WTe2Cl6 (P-1): calculated and measured properties

Volume. Calculations give 27.74 Å³/atom with r²SCAN+U+rVV10. Measurements give 28.14 Å³/atom (diffraction).